Computed values

formula & space group & case & measured & functional & remark & result \\
\hline
2H-NbSe$_{2}$ & - & - & volume = 21.44 Å³/atom (diffraction) & GFN1-xTB (tight binding) & - & average volume per atom 18 Å³ per atom \\
C$_{2}$H$_{3}$P & Cmc2$_{1}$ & fixed C$_{2}$H$_{3}$As cell & - & rVV10 & - & orientationally averaged effective hole mass (harmonic average) 2.303 m0 \\
CrFe$_{5}$Pd$_{2}$ & I4/mmm & fixed CrFe$_{5}$Cu$_{2}$ cell & - & v2-sregTM & doubtful & near-Fermi-level density of states (DOS, window half-width ≈ 0.2 eV) 0.718 states/eV per atom; near-E$_{F}$ spin polarization -10.14 %; highest spin moment of any atom 1.979 μ_B \\
MgCu2TiTe4 & I-42m & - & - & PET-OMat-S+D3(BJ) (machine-learned potential) & - & formation energy -0.3 eV/atom \\